Calculated properties

- In₂GaAlO₄ (P312): DFT-PBE volume 12.7 Å³ per atom
- InGa₃As₃Bi (Amm2): DFT-PBEsol volume 26.1 Å³ per atom
- NbWS₂Se₂ (P-6m2), (0001) plane strained biaxially by +2%: PBE+D3(BJ) volume 19.8 Å³ per atom
- SnGeSiS₆ (Cc), (001) plane strained biaxially by -1%: DFT-PBE volume 25.4 Å³ per atom
- ordered ZnS₀.₆₂₅Se₀.₃₇₅ (P3m1): DFT-r2SCAN volume 20.7 Å³ per atom
- Ba₂CdTeS₆ (I4/m), pressurized to 3 GPa: MACE-MPA-0 (machine-learned potential) volume 25.8 Å³ per atom
- 1T-SnSe2 (P-3m1): r2SCAN+D3(BJ) volume 26.3 Å³ per atom; vs experiment: volume 25.74 Å³/atom (diffraction)
- NbCl₂I₂ (Immm): r2SCAN+D3(BJ) volume 30.2 Å³ per atom
- ZrTe₂ (P-3m1): DFT (LDA) volume 28.3 Å³ per atom
- RuCoCuAl₃ (Amm2): DFT-PBE volume 12.9 Å³ per atom
- Ti6GaBSb (P-6), +1% uniaxial strain along [0001]: MACE-MPA-0 (machine-learned potential) volume 16.1 Å³ per atom
- Pt2GeSi (Pmc21), -1% biaxial strain in the (001) plane: MACE-MPA-0 (machine-learned potential) volume 15.8 Å³ per atom
- ordered Sc₀.₆₂₅Al₀.₃₇₅N (R-3m): DFT-PBEsol volume 10.1 Å³ per atom
- Mo₂S₂SeTe (P3m1): r2SCAN+rVV10 volume 20.5 Å³ per atom
- HfTi3N2 (Amm2), -0.5% biaxial strain in the (010) plane: DFT-PBEsol volume 12.7 Å³ per atom
- HfSiO₄ (F-43m): revPBE volume 24.1 Å³ per atom; vs experiment: HfSiO4 (I41/amd): volume 10.73 Å³/atom (diffraction)
- VO₂ (I4/m): DFT-PBEsol volume 11.7 Å³ per atom; vs experiment: VO2 (P21/c): volume 9.84 Å³/atom (diffraction)
- SnSi3C2Ge2 (Pm): SevenNet-0 (machine-learned potential) volume 16.6 Å³ per atom
- WCrO₄ (Immm): PET-OMat-S (machine-learned potential) (remark: doubtful: it relaxed to a cell whose proportions differ from the given one's by over 8%) volume 11.3 Å³ per atom
- Zr₂TiNiSi₄ (Pm), (100) plane strained biaxially by -3%: DFT-PBE volume 15.2 Å³ per atom
- Nb₄FeSi (P4/mcc): DFT-PBE volume 16.1 Å³ per atom
- BaPbZr₂O₆ (P4mm): MACE-MPA-0 (machine-learned potential) volume 15.3 Å³ per atom
- Sr₂ZrTiO₆ (I4/m): rigid-ion Morse (force field) volume 13.1 Å³ per atom
- GaAl₂ (I4/mmm), -1.6% [100] uniaxial strain: DFT-PBEsol (remark: doubtful: the k-mesh, or the interpolation on it, may be too coarse) volume 16.5 Å³ per atom
- Pt₂Ni₂GeSi₃ (Pm): PET-OMat-S (machine-learned potential) volume 14.1 Å³ per atom
- Ruddlesden–Popper KLaTiO₄, (001) plane strained biaxially by -1%: CHGNet 0.3.0 (machine-learned potential) volume 14.5 Å³ per atom; vs experiment: unstrained KLaTiO4 (P4/nmm): volume 14.20 Å³/atom (298 K, diffraction)
- cubic CaZrO3 (Pm-3m): rigid-ion Morse (force field) volume 14.0 Å³ per atom; vs experiment: volume 12.99 Å³/atom (diffraction)
- TaNb₃As₂P₂ (Cm), (001) plane strained biaxially by -1%: DFT-PBEsol volume 16.1 Å³ per atom
- Sr₂TiNbO₆ (P4/mmm): DFT-PBE volume 12.9 Å³ per atom
- Hg₂Cd (I4/mmm): DFT-PBE volume 26.0 Å³ per atom
- Ga₂AlN₃ (P3m1): DFT-PBEsol volume 11.1 Å³ per atom
- paraelectric LiNbO₃ (R-3c): DFT-PBEsol volume 10.6 Å³ per atom; vs experiment: volume 10.29 Å³/atom (diffraction)